Simulation summary

compound & space group & system & functional & remark & result & experimental value \\
\hline
AgTlTe & Cmcm & - & PET-OMat-S (machine-learned potential) & doubtful: it relaxed to a cell whose proportions differ from the given one's by over 8% & enthalpy of formation -0.22 eV per atom & AgTlTe (Pnma): formation enthalpy = -63.6 kJ/mol (298 K, EMF) \\
Mo$_{2}$SiGe & P2/m, No. 10 & - & PET-OMAD-S (machine-learned potential) & - & Hill-averaged shear modulus G$_{H}$ 62.17 GPa; Young's modulus (Voigt–Reuss–Hill average) 167.9 GPa; isotropic Poisson ratio (VRH) 0.350; longitudinal sound velocity v$_{l}$ (polycrystalline) 5.701 km s⁻¹; polycrystalline transverse sound velocity 2.739 km s⁻¹; θ$_{D}$ from elastic constants 374.6 K & - \\
Eu$_{4}$AgAs & Cmmm, No. 65 & - & SOGGA & - & magnetization M 4.92 Bohr magnetons per atom & - \\
TiVMoPt & F-43m & - & SCAN & - & computed bandgap energy 0.00 eV & - \\
AgHg2InTe3Se & Cm & - & r²SCAN & - & enthalpy of formation -0.31 eV per atom & - \\
Ca$_{3}$PtO$_{4}$ & I4/mmm, No. 139 & - & GGA-PBEsol & doubtful: two programs disagree under PBEsol & enthalpy of formation -2.29 eV per atom & - \\
carbon & R$\bar{3}$m, No. 166 & +1.2% uniaxial strain parallel to [0001] & r2SCAN+rVV10 & - & volume per atom 9.0 Å3/atom & unstrained C (Fd-3m): volume = 5.67 Å³/atom (283 K, diffraction) \\
Mo$_{3}$Ir & P2/m, No. 10 & - & HSE & - & computed bandgap energy 0.00 eV & Mo3Ir (Pm-3n): band gap = 0 eV (a metal, no gap) \\